{"formula": "Nb₇Cr", "sg": "I4/mmm, no. 139", "xc": "DFT (PBEsol)", "remark": "without LO-TO splitting", "highest phonon wavenumber at q = 0 (without LO–TO splitting) [cm^-1]": 239}
{"formula": "ordered Ba₀.₅Sr₀.₅Zr₀.₅Ti₀.₅O₃", "sg": "F4̄3m, no. 216", "case": "+4.5% uniaxial strain along [001]", "xc": "PBEsol+U", "elastic strain energy [meV atom⁻¹]": 20.69, "tension-positive uniaxial stress [GPa]": 10.52}
{"formula": "SnSiCo₆Ge₄", "sg": "P6/mmm, no. 191", "xc": "PBEsol+DMFT", "highest long-lived on-site d-electron moment in the paramagnetic (PM) phase [Bohr magnetons]": 0.090, "maximum equal-time d-shell moment [Bohr magnetons]": 1.375, "quasiparticle mass enhancement 1/Z": 1.260}
{"formula": "TlGeS3", "sg": "P-31m", "xc": "PET-OMAD-S+D3(BJ) (machine-learned potential)", "E_f [eV atom⁻¹]": -0.31}
{"formula": "thortveitite-type Sc₂Ge₂O₇", "sg": "C2/m, no. 12", "xc": "r2SCAN50", "calculated lowest direct band-gap energy E_dir [eV]": 9.855, "median optical transition energy E_med [eV]": 14.62}
{"formula": "β-Lu₂Si₂O₇", "case": "+3.38% shear strain between [001] and [010]", "xc": "hybrid DFT (HSE06)", "electron effective mass [m_0]": 0.47}
{"formula": "Nb₂Co₃Al", "sg": "P4/mmm, no. 123", "case": "+1.5% biaxial strain in the (110) plane", "xc": "OFR2", "mean density of states in a window of roughly ±0.2 eV centred on EF [states/eV per atom]": 0.870}
{"formula": "CuClI", "sg": "P1̄, no. 2", "case": "+1.5% uniaxial strain along [100], other dimensions held", "xc": "r2SCAN+D3(BJ)", "mean density of states in a window of roughly ±0.2 eV centred on EF [states/eV per atom]": 0.556, "elastic strain energy [meV atom⁻¹]": 0.227, "tension-positive uniaxial stress [GPa]": 0.389}
{"formula": "Yb₃PbC", "sg": "Pm3̄m, no. 221", "xc": "BEEF-vdW", "E_f [eV atom⁻¹]": -0.14}
{"formula": "Ir5Ni2Ge4", "sg": "P3m1", "xc": "DFT (PBEsol)", "volume per atom [Å³/atom]": 14.3}
{"formula": "Hf4TiSe5Te5", "sg": "P3m1", "case": "-0.75% uniaxial strain along [1-100]", "xc": "rev-vdW-DF2", "calculated energy band gap [eV]": 0.00}
{"formula": "Ti5Mg3", "sg": "Cmmm", "xc": "PET-OMAD-S (machine-learned potential)", "E_f [eV atom⁻¹]": 0.19}
{"formula": "ordered PbS₀.₂₅Se₀.₅Te₀.₂₅", "sg": "I4̄2m, no. 121", "xc": "DFT (PBEsol)", "remark": "without LO-TO splitting", "highest phonon wavenumber at q = 0 (without LO–TO splitting) [cm^-1]": 168}
{"formula": "AuSi₄As₂", "sg": "C2/m, no. 12", "xc": "DFT (r2SCAN)", "volume per atom [Å³/atom]": 19.3}
{"formula": "hcp Hf", "sg": "P63/mmc", "xc": "revTPSS", "mean density of states in a window of roughly ±0.2 eV centred on EF [states/eV per atom]": 0.790}
{"formula": "CH₇P₇O₄", "sg": "Pc, no. 7", "case": "+2% biaxial strain in the (100) plane", "xc": "r2SCAN+D3(BJ)", "elastic strain energy [meV atom⁻¹]": 0.888, "⟨σ∥⟩ (tension positive) [GPa]": 0.476}
{"formula": "SiSb4Te7", "sg": "P-3m1", "xc": "HSE12s", "calculated energy band gap [eV]": 0.43}
{"formula": "TiSi3NbC5", "sg": "P3m1", "case": "-0.5% uniaxial strain along [0001]", "xc": "DFT (PBEsol)", "mean density of states in a window of roughly ±0.2 eV centred on EF [states/eV per atom]": 0.321, "elastic strain energy [meV atom⁻¹]": 0.333, "tension-positive uniaxial stress [GPa]": -1.553}
{"formula": "Mo₄AuGeC₂", "sg": "P6̄m2, no. 187", "xc": "DFT (r2SCAN)", "E_f [eV atom⁻¹]": -0.03}
{"formula": "MgRh₄CoGa₂", "sg": "P4/mmm, no. 123", "case": "+3.6% shear strain between [001] and [110]", "xc": "DFT (r2SCAN)", "total magnetic moment per atom [μB per atom]": 0.42}
{"formula": "CB4Cl6O", "sg": "R3m", "case": "at 1 GPa", "xc": "r2SCAN+D3(BJ)", "volume per atom [Å³/atom]": 19.7, "experiment": "CB4Cl6O (R3m) at ambient pressure: volume 22.69 Å³/atom (292 K, diffraction)"}
{"formula": "ordered Ga₀.₇₅Al₀.₂₅N", "sg": "P3m1, no. 156", "case": "+1.6% uniaxial strain along [0001]", "xc": "DFT (PBEsol)", "electron effective mass [m_0]": 0.20}
{"formula": "SrCa2Cu9", "sg": "R-3m", "case": "-3% biaxial strain in the (0001) plane, other dimensions held", "xc": "PET-OMat-S (machine-learned potential)", "elastic strain energy [meV atom⁻¹]": 15.01, "⟨σ∥⟩ (tension positive) [GPa]": -5.199}
{"formula": "BiAlCl₆", "sg": "R3̄, no. 148", "xc": "PET-OMat-S+D3(BJ) (machine-learned potential)", "volume per atom [Å³/atom]": 24.1, "experiment": "BiAlCl6 (P21/c): volume 29.79 Å³/atom (diffraction)"}
{"formula": "Ti3NbAl8", "sg": "Cm", "xc": "revTPSS", "remark": "doubtful: it includes the strain energy of another functional's geometry", "E_f [eV atom⁻¹]": -0.43}
{"formula": "Ni₃Pd₂Al", "sg": "C2/m, no. 12", "xc": "DFT (r2SCAN)", "mean density of states in a window of roughly ±0.2 eV centred on EF [states/eV per atom]": 1.053}
{"formula": "LiInGeS₄", "sg": "I4̄, no. 82", "xc": "DFT (PBEsol)", "calculated energy band gap [eV]": 2.53}
{"formula": "Mn4CoNi7Al4", "sg": "P-43m", "xc": "DFT (r2SCAN)", "total magnetic moment per atom [μB per atom]": 1.24}
{"formula": "PbHg₃S₄", "sg": "P4̄3m, no. 215", "xc": "MACE-MPA-0 (machine-learned potential)", "remark": "without LO-TO splitting", "highest phonon wavenumber at q = 0 (without LO–TO splitting) [cm^-1]": 229}
{"formula": "CrFe₂Ni₅", "sg": "I4/mmm, no. 139", "case": "-1% biaxial strain in the (001) plane", "xc": "DFT (PBEsol)", "remark": "doubtful", "out-of-plane strain normal to (001) [%]": 1.000}
{"formula": "Au₇Li", "sg": "I4/mmm, no. 139", "xc": "HISS", "calculated energy band gap [eV]": 0.00}
{"formula": "CoInAlSe4", "sg": "I-4", "xc": "DFT (PBEsol)", "largest local spin magnetic moment μ_spin [Bohr magnetons]": 2.065, "mh* (harmonic average over directions) [m_0]": 0.288}